First-principles data

According to rigid-ion Morse (force field), ordered Sn0.5Si0.5O2 (Cmmm, No. 65) has a modulus of rigidity (Hill average) of 118.3 GPa, a Young's modulus (Voigt–Reuss–Hill average) of 308.2 GPa, a Voigt-Reuss-Hill Poisson ratio ν_VRH of 0.302, a longitudinal wave speed c_L in a polycrystal of 8.489 km s⁻¹, a shear sound speed (polycrystalline) of 4.522 km s⁻¹ and a Debye temperature derived from elastic moduli of 696.3 K.
According to PET-MAD-S 1.6+D3(BJ) (machine-learned potential), ordered AlSe0.75S0.25 (P3m1, No. 156) has a modulus of rigidity (Hill average) of 18.67 GPa, a Young's modulus (Voigt–Reuss–Hill average) of 47.06 GPa, a c11 of 104.2 GPa, a c12 of 29.21 GPa, a c13 of 10.37 GPa and a c33 of 34.45 GPa.
At the DFT-PBEsol level, Cd4S2SeTe (Pm, No. 6) shows a modulus of rigidity (Hill average) of 15.11 GPa, a Young's modulus (Voigt–Reuss–Hill average) of 41.35 GPa, a Voigt-Reuss-Hill Poisson ratio ν_VRH of 0.368, a longitudinal wave speed c_L in a polycrystal of 3.671 km s⁻¹ and a shear sound speed (polycrystalline) of 1.678 km s⁻¹.
At the MACE-MPA-0 (machine-learned potential) level, CdB2TiO6 (R-3, No. 148) shows a modulus of rigidity (Hill average) of 59.27 GPa, a Young's modulus (Voigt–Reuss–Hill average) of 154.0 GPa, a c11 of 291.2 GPa, a c12 of 109.1 GPa, a c13 of 76.15 GPa and a c33 of 138.6 GPa.
At the MACE-MPA-0 (machine-learned potential) level, Rb2TaNbO6 (rubidium tantalum niobium oxide) (P4/mmm, No. 123) shows a modulus of rigidity (Hill average) of 112.8 GPa, a Young's modulus (Voigt–Reuss–Hill average) of 276.9 GPa, a c11 of 343.4 GPa, a c12 of 81.68 GPa, a c13 of 81.25 GPa and a c33 of 344.8 GPa.
According to PET-OMat-S+D3(BJ) (machine-learned potential), LuVS4 (lutetium vanadium sulfide) (I41/amd, No. 141) has a modulus of rigidity (Hill average) of 22.75 GPa, a Young's modulus (Voigt–Reuss–Hill average) of 61.28 GPa, a c11 of 124.9 GPa, a c12 of 24.12 GPa, a c13 of 44.55 GPa and a c33 of 126.8 GPa.
According to MACE-MPA-0 (machine-learned potential), the Mn-Fe-Ni compound MnFe2Ni3 (C2/m, No. 12) has a modulus of rigidity (Hill average) of 81.13 GPa, a Young's modulus (Voigt–Reuss–Hill average) of 206.4 GPa, a Voigt-Reuss-Hill Poisson ratio ν_VRH of 0.272, a longitudinal wave speed c_L in a polycrystal of 5.592 km s⁻¹, a shear sound speed (polycrystalline) of 3.128 km s⁻¹ and a Debye temperature derived from elastic moduli of 460.1 K.
At the DFT (LDA) level, cubic calcium tin oxide shows a modulus of rigidity (Hill average) of 93.57 GPa, a Young's modulus (Voigt–Reuss–Hill average) of 238.8 GPa, a c11 of 349.1 GPa, a c12 of 91.89 GPa and a c44 of 75.48 GPa. Measurements on CaSnO3 (Pnma) find a shear modulus of 88 GPa (powder, ultrasonic interferometry).
According to DFT-PBE, alpha-lithia has a modulus of rigidity (Hill average) of 68.32 GPa, a Young's modulus (Voigt–Reuss–Hill average) of 159.8 GPa, a c11 of 203.1 GPa, a c12 of 19.31 GPa and a c44 of 55.94 GPa. In experiments on it, the Young's modulus is 140 GPa (ceramic), the C11 is 202 GPa (300 K, inelastic neutron scattering), the C12 is 21.5 GPa (300 K, inelastic neutron scattering) and the C44 is 59 GPa (300 K, inelastic neutron scattering).
At the PET-OMAD-S (machine-learned potential) level, CuSe3 (copper selenide) (P4/mmm, No. 123) shows a modulus of rigidity (Hill average) of 12.24 GPa, a Young's modulus (Voigt–Reuss–Hill average) of 32.83 GPa, a c11 of 148.1 GPa, a c12 of 52.77 GPa, a c13 of 0.36 GPa and a c33 of 26.76 GPa.
According to SevenNet-l3i5 (machine-learned potential), LiCuHf4S8 (F-43m) has a modulus of rigidity (Hill average) of 20.23 GPa, a Young's modulus (Voigt–Reuss–Hill average) of 55.79 GPa, a c11 of 98.24 GPa, a c12 of 66.05 GPa and a c44 of 23.57 GPa.
According to rev-vdW-DF2, ordered W0.5Mo0.5Te2 (P-6m2, No. 187) has a modulus of rigidity (Hill average) of 26.09 GPa, a Young's modulus (Voigt–Reuss–Hill average) of 63.96 GPa, a c11 of 125.8 GPa, a c12 of 32.41 GPa and a c13 of 11.50 GPa.
At the SevenNet-l3i5 (machine-learned potential) level, K2SbNbO6 (Fm-3m, No. 225) shows a modulus of rigidity (Hill average) of 107.2 GPa, a Young's modulus (Voigt–Reuss–Hill average) of 265.2 GPa, a c11 of 360.1 GPa, a c12 of 71.40 GPa, a c44 of 87.77 GPa and a Voigt-Reuss-Hill Poisson ratio ν_VRH of 0.236.
According to DFT-PBEsol, scandium orthophosphate (I-4, No. 82) has a modulus of rigidity (Hill average) of 13.81 GPa, a Young's modulus (Voigt–Reuss–Hill average) of 36.55 GPa, a c44 of 14.97 GPa, a shear sound speed (polycrystalline) of 2.780 km s⁻¹ and a Debye temperature derived from elastic moduli of 332.6 K.
According to DFT-PBE, YCd4SbO4 (P4/mmm) has a modulus of rigidity (Hill average) of 27.42 GPa, a Young's modulus (Voigt–Reuss–Hill average) of 73.38 GPa, a c11 of 114.9 GPa, a c12 of 79.05 GPa, a c13 of 47.85 GPa and a c33 of 106.7 GPa.
At the MACE-MPA-0 (machine-learned potential) level, Pb2ZrTiO6 (Amm2) (remark: doubtful: it relaxed to a cell whose proportions differ from the given one's by over 8%) shows a modulus of rigidity (Hill average) of 25.20 GPa, a Young's modulus (Voigt–Reuss–Hill average) of 66.94 GPa, a Voigt-Reuss-Hill Poisson ratio ν_VRH of 0.328, a longitudinal wave speed c_L in a polycrystal of 3.688 km s⁻¹, a shear sound speed (polycrystalline) of 1.865 km s⁻¹ and a Debye temperature derived from elastic moduli of 253.0 K. As measured, PbZr0.5Ti0.5O3 (alloy) has a shear modulus of 30 GPa (ceramic, sample possibly porous).
According to DFT-PBE, gamma-Ge3N4 (Fd-3m) has a modulus of rigidity (Hill average) of 157.7 GPa, a Young's modulus (Voigt–Reuss–Hill average) of 379.1 GPa, a c11 of 346.8 GPa, a c12 of 145.0 GPa and a c44 of 212.7 GPa. Experimentally, Ge3N4 (Fd-3m) has a shear modulus of 141 GPa (γ, spinel, nanoindentation).
According to MACE-MPA-0 (machine-learned potential), PtNiGeSi (Pmc21) has a modulus of rigidity (Hill average) of 59.54 GPa and a Young's modulus (Voigt–Reuss–Hill average) of 157.0 GPa.
According to PET-OMat-S (machine-learned potential), the Ti-Zn compound Ti3Zn (Pmm2, No. 25) has a modulus of rigidity (Hill average) of 22.35 GPa, a Young's modulus (Voigt–Reuss–Hill average) of 62.44 GPa, a Voigt-Reuss-Hill Poisson ratio ν_VRH of 0.397, a longitudinal wave speed c_L in a polycrystal of 4.979 km s⁻¹, a shear sound speed (polycrystalline) of 2.060 km s⁻¹ and a Debye temperature derived from elastic moduli of 272.8 K.
At the SevenNet-0 (machine-learned potential) level, InGaAlAs3 (indium gallium aluminum arsenide) (P3m1, No. 156) shows a modulus of rigidity (Hill average) of 22.05 GPa, a Young's modulus (Voigt–Reuss–Hill average) of 58.06 GPa, a c11 of 86.26 GPa, a c12 of 38.19 GPa, a c13 of 32.97 GPa and a c33 of 94.56 GPa.
At the SevenNet-l3i5 (machine-learned potential) level, HfWO4 (Pc) shows a modulus of rigidity (Hill average) of 70.67 GPa, a Young's modulus (Voigt–Reuss–Hill average) of 190.9 GPa, a Voigt-Reuss-Hill Poisson ratio ν_VRH of 0.351, a longitudinal wave speed c_L in a polycrystal of 5.534 km s⁻¹, a shear sound speed (polycrystalline) of 2.652 km s⁻¹ and a Debye temperature derived from elastic moduli of 390.6 K.
At the PET-OMat-S (machine-learned potential) level, CrCoO3 (R3c) (remark: not the ground state) shows a modulus of rigidity (Hill average) of 116.2 GPa, a Young's modulus (Voigt–Reuss–Hill average) of 290.6 GPa, a c11 of 340.6 GPa, a c12 of 123.8 GPa, a c13 of 130.0 GPa and a c33 of 302.1 GPa.
At the PET-OMat-S (machine-learned potential) level, the Pd-Au compound Pd3Au5 (I4/mmm, No. 139) shows a modulus of rigidity (Hill average) of 27.99 GPa, a Young's modulus (Voigt–Reuss–Hill average) of 78.98 GPa, a c11 of 179.2 GPa, a c12 of 118.2 GPa, a c13 of 143.4 GPa and a c33 of 168.8 GPa.
At the PET-OMAD-S (machine-learned potential) level, Hf2Ba2P3Cl3 (P-6m2, No. 187) shows a modulus of rigidity (Hill average) of 5.02 GPa, a Young's modulus (Voigt–Reuss–Hill average) of 14.32 GPa, a c11 of 40.37 GPa, a c12 of 33.04 GPa, a c13 of 18.89 GPa and a c33 of 69.66 GPa.
According to PET-OMat-S (machine-learned potential), ordered GaSb0.2As0.8 (R3m, No. 160) has a modulus of rigidity (Hill average) of 35.53 GPa, a Young's modulus (Voigt–Reuss–Hill average) of 87.81 GPa, a c11 of 107.3 GPa, a c12 of 31.91 GPa, a c13 of 25.80 GPa and a c33 of 117.2 GPa.
According to DFT (LDA), Al2NP (P3m1, No. 156) has a modulus of rigidity (Hill average) of 59.80 GPa, a Young's modulus (Voigt–Reuss–Hill average) of 153.6 GPa, a c11 of 192.0 GPa, a c12 of 81.57 GPa, a c13 of 67.41 GPa and a c33 of 256.4 GPa.
At the PET-OMat-S (machine-learned potential) level, YSc4N5 (yttrium scandium nitride) (Immm, No. 71) shows a modulus of rigidity (Hill average) of 140.6 GPa and a Young's modulus (Voigt–Reuss–Hill average) of 335.9 GPa.
According to MACE-MPA-0 (machine-learned potential), the Fe-Co compound FeCo7 (Cmm2, No. 35) has a modulus of rigidity (Hill average) of 75.36 GPa, a Young's modulus (Voigt–Reuss–Hill average) of 198.6 GPa, a Voigt-Reuss-Hill Poisson ratio ν_VRH of 0.317, a longitudinal wave speed c_L in a polycrystal of 5.654 km s⁻¹, a shear sound speed (polycrystalline) of 2.924 km s⁻¹ and a Debye temperature derived from elastic moduli of 437.8 K.
According to PET-OMAD-S (machine-learned potential), the Zn-Pd compound Zn2Pd3 (Fmmm, No. 69) has a modulus of rigidity (Hill average) of 51.25 GPa, a Young's modulus (Voigt–Reuss–Hill average) of 139.1 GPa, a highest Gamma-point phonon wavenumber of the calculated cell of 227.6 cm⁻¹, a Voigt-Reuss-Hill Poisson ratio ν_VRH of 0.357, a longitudinal wave speed c_L in a polycrystal of 4.623 km s⁻¹ and a shear sound speed (polycrystalline) of 2.180 km s⁻¹.
According to PET-OMat-S (machine-learned potential), SnSi5 (tin silicide) (P3m1, No. 156) has a modulus of rigidity (Hill average) of 47.48 GPa, a Young's modulus (Voigt–Reuss–Hill average) of 117.2 GPa, a c11 of 141.9 GPa, a c12 of 40.71 GPa, a c13 of 35.33 GPa and a c33 of 156.3 GPa.
According to MACE-MPA-0 (machine-learned potential), AlGa2N3 (aluminum gallium nitride) (P-3m1, No. 164) has a modulus of rigidity (Hill average) of 126.8 GPa, a Young's modulus (Voigt–Reuss–Hill average) of 318.2 GPa, a c11 of 432.0 GPa, a c12 of 127.8 GPa, a c13 of 85.83 GPa and a c33 of 485.1 GPa.
At the PET-OMat-S (machine-learned potential) level, RuCo2MnNi4 (P-4m2) shows a modulus of rigidity (Hill average) of 83.24 GPa, a Young's modulus (Voigt–Reuss–Hill average) of 214.3 GPa, a c11 of 233.0 GPa, a c12 of 132.0 GPa, a c13 of 139.9 GPa and a c33 of 222.0 GPa.